DFT results

At the PET-OMat-S (machine-learned potential) level, hexagonal Pt-Ni-Cu compound PtNi<sub>2</sub>Cu [#187] shows an E<sub>form</sub> of 0.0 eV atom⁻¹.
According to LAK, AlTaO4 [I41md] has a calculated smallest valence-to-conduction band gap at the same k-point of 3.404 eV.
At the rigid-ion Morse (force field) level, tetragonal BaCaSn<sub>2</sub>O<sub>6</sub> (barium calcium tin oxide) [#123] shows an elastic stiffness coefficient c<sub>44</sub> of 82.63 GPa, a ν<sub>H</sub> of 0.259, a polycrystalline P-wave velocity of 6.615 km s⁻¹, an isotropic aggregate V<sub>S</sub> of 3.773 km s⁻¹ and a Debye temperature Θ<sub>D</sub> from the average sound velocity of 524.6 K.
At the PBE level, Ge3SiC2 [P3m1] (at 3 GPa) shows a lattice parameter a of 3.096 Å, a unit cell dimension c of 10.80 Å, a density of 4.999 g/cm³ and an average nearest-neighbour interatomic distance of 2.019 Å.
At the r2SCAN+rVV10 level, AsPSeTe2 [R3m] shows a volume of 26 Å³/atom.
According to HSE06, monoclinic GeSi<sub>3</sub> [#12] has a calculated smallest valence-to-conduction band gap at the same k-point of 1.010 eV.
According to rSCAN, rock-salt niobium(III) nitride (remark: doubtful: it includes the strain energy of another functional's geometry) has a ΔE relative to I41md of 195.5 meV/atom.
At the PBE level, orthorhombic Hf<sub>3</sub>ZrO<sub>8</sub> (hafnium zirconium oxide) [#25] shows a volume of 11 Å³/atom.
At the HSE06 level, a 2D form of Nb<sub>2</sub>S<sub>3</sub>Te (remark: doubtful: this k-mesh is coarse for a metal) shows a vacuum work function of 5.3 eV.
According to MACE-MPA-0+D3(BJ) (machine-learned potential), β-cristobalite silicon(IV) oxide [#227] has a volume of 17 Å³/atom. Experiment gives it a volume of 15.04 Å³/atom (diffraction).
At the LDA+U level, tetragonal cobaltous oxide [#119] (sheared by +2.4% between the [110] and [001] axes) shows a maximum local spin moment of 2.562 μ_B. As measured, unstrained CoO (Fm-3m) has an ordered moment of 3.8 μB (for Co, bulk).
According to PBEsol, orthorhombic Hf-W compound HfW [#65] has a volume of 18 Å³/atom.
At the GW (G0W0 from LDA) level, tetragonal lead titanium oxide [#99] (under uniaxial strain of +1.5% in the [110] direction, other dimensions fixed) shows a calculated smallest valence-to-conduction band gap at the same k-point of 4.445 eV.
At the PBEsol level, tetragonal GaAlP<sub>2</sub> (gallium aluminum phosphide) [#115] (uniaxial strain ε = +0.75% along [001]) shows a volume of 20 Å³/atom.
At the PBE level, monoclinic Li<sub>6</sub>Hf<sub>2</sub>O<sub>7</sub> (lithium hafnium oxide) [#15] (uniaxial strain ε = -1.2% along [100]) shows a m<sub>e</sub>* of 0.78 m_0.
At the PBEsol level, orthorhombic SnGeS<sub>3</sub>Se [#46] shows a volume of 22 Å³/atom.
According to MACE-MPA-0 (machine-learned potential), tetragonal Mn-Fe-Pt compound MnFe<sub>2</sub>Pt<sub>9</sub> [#123] has an E<sub>form</sub> of -0.3 eV atom⁻¹.
According to PBEsol, tetragonal SrMg<sub>4</sub>Si<sub>3</sub> (strontium magnesium silicide) [#123] has an E<sub>form</sub> of -0.3 eV atom⁻¹.
According to MACE-MPA-0 (machine-learned potential), tetragonal Ga<sub>3</sub>Ge<sub>2</sub> (gallium germanide) [#127] (remark: without LO-TO splitting) has a highest Γ-point phonon frequency of 158 cm^-1.
At the SevenNet-0 (machine-learned potential) level, PbMnSe2 [I41/amd] shows a lowest zone-center optical phonon frequency (negative if imaginary) of 36.83 cm^-1.
According to PET-MAD-S 1.6 (machine-learned potential), monoclinic TaVO<sub>5</sub> (tantalum vanadium oxide) [#6] has a volume of 12 Å³/atom. Measurements on TaVO5 (Pnma) find a volume of 16.19 Å³/atom (diffraction).
According to PBE+D3, a sheet of CdHgCl4 has an ionisation energy of 7.7 eV.
At the MACE-MPA-0 (machine-learned potential) level, a 2D form of tungsten(IV) sulfide (+1.5% in-plane uniaxial strain perpendicular to the shortest lattice vector, other dimensions fixed) shows an E<sub>strained</sub> − E<sub>unstrained</sub> of 1.952 meV/atom and a uniaxial stress (tension positive) of 1.315 N/m.
At the LDA level, 1T-tantalum(IV) selenide (-3% biaxial strain in (0001), no Poisson relaxation) shows a density of states within about 0.2 eV of the Fermi energy of 0.445 states/eV per atom and a ⟨v<sub>F</sub>⟩ of 6.571 10⁵ m/s.
According to PET-OMat-S (machine-learned potential), orthorhombic Zr-Ag-Hg compound Zr<sub>3</sub>Ag<sub>3</sub>Hg<sub>2</sub> [#25] has an E<sub>form</sub> of 0.0 eV atom⁻¹.
According to PW91, tetragonal W<sub>3</sub>MoO<sub>12</sub> (tungsten molybdenum oxide) [#107] (-2.4% (001) biaxial strain) (remark: doubtful: the gap is so narrow that the bands may be inverted) has a m<sub>e</sub>* of 0.23 m_0.
According to CHGNet 0.3.0 (machine-learned potential), tetragonal TiTaNbC<sub>3</sub> (titanium tantalum niobium carbide) [#107] (+0.8% (001) biaxial strain) has a volume of 11 Å³/atom.
According to PET-MAD-S 1.6 (machine-learned potential), trigonal InScAl<sub>2</sub>N<sub>4</sub> (indium scandium aluminum nitride) [#156] has a volume of 13 Å³/atom.
According to PBEsol, orthorhombic Fe-Pt-Ni compound FePtNi<sub>2</sub> [#51] (uniaxial strain ε = -2.4% along [100]) has a magnetization M of 1.2 μ_B/atom.
At the LDA+SOC level, hexagonal NbWS<sub>4</sub> (niobium tungsten sulfide) [#187] shows a density of states within about 0.2 eV of the Fermi energy of 0.425 states/eV per atom.
According to PBE0, rhombohedral ScInGa<sub>2</sub>O<sub>6</sub> (scandium indium gallium oxide) [#146] has a calculated electronic band gap of 5.3 eV.
At the r2SCAN level, rhombohedral Lu<sub>4</sub>Ti<sub>3</sub>O<sub>12</sub> (lutetium titanium oxide) [#148] shows a m<sub>e</sub>* of 1.45 m_0.